DFT results

r2SCAN predicts that K2SrSn4 (Cmcm) has a volume of 42 Å³/atom. r2SCAN+rVV10 gives Ca2BeN2 (Ibam) a volume of 12 Å³/atom. r2SCAN+rVV10 predicts that Y4P3 (I4/mmm) has a volume of 25 Å³/atom. r2SCAN+D4 predicts that P2NH2S3 (P1) has a volume of 19 Å³/atom. r2SCAN predicts that ZrFe6Ga6 (Immm) has a volume of 14 Å³/atom. r2SCAN+U gives CoFeF6 (P-1) a volume of 12 Å³/atom. r2SCAN predicts that SrBeNBr (Cmce) has a volume of 19 Å³/atom. As measured, LaTiO3 (Pnma) has a volume of 12.52 Å³/atom (diffraction). r2SCAN gives orthorhombic LaTiO3 (Pnma) a volume of 12 Å³/atom. r2SCAN+rVV10 gives Cs2La2CoS5 (P3m1) a volume of 29 Å³/atom. r2SCAN+rVV10 gives CrOsBr8 (P2) a volume of 28 Å³/atom. When CaZn2Ge2 (I4/mmm) is measured, the volume is 19.23 Å³/atom (diffraction). r2SCAN gives CaZn2Ge2 (I4/mmm) a volume of 19 Å³/atom. In experiments on LaGaO3 (Pnma), the volume is 11.74 Å³/atom (diffraction). r2SCAN gives LaGaO3 (I4/mcm) a volume of 12 Å³/atom. r2SCAN predicts that CsRbPtP2 (Cmcm) has a volume of 31 Å³/atom. r2SCAN+U gives La3FeO6 (Cmc21) a volume of 16 Å³/atom. Experiment gives PbO (P4/nmm) a volume of 19.83 Å³/atom (295 K, diffraction). r2SCAN gives PbO (Fm-3m) a volume of 18 Å³/atom. PBE gives Lu4Cu6S9 (C2/m) a volume of 19 Å³/atom. r2SCAN+rVV10 predicts that TlInCl2 (P21) has a volume of 30 Å³/atom. Measurements on CeMnSi2 (Cmcm) find a volume of 18.06 Å³/atom (diffraction). r2SCAN predicts that CeMnSi2 (Cmcm) has a volume of 19 Å³/atom. r2SCAN+D4 gives Ac3BiTe6 (R-3c) a volume of 36 Å³/atom. Experiment gives K3B6O10Br (R3m) a volume of 13.12 Å³/atom (296 K, diffraction). r2SCAN predicts that K3B6O10Br (R3m) has a volume of 13 Å³/atom. r2SCAN+U gives TiTaO4 (C2) a volume of 13 Å³/atom. r2SCAN predicts that GdRh2GeSi (I4mm) has a volume of 17 Å³/atom. In the lab, Sr2Sc2(B2O5)(BO3)2 (P-1) shows a volume of 11.60 Å³/atom (diffraction). r2SCAN gives Sr2Sc2(B2O5)(BO3)2 (P-1) a volume of 12 Å³/atom. r2SCAN+rVV10 gives ilmenite-type MnVO3 (P-1) a volume of 10 Å³/atom.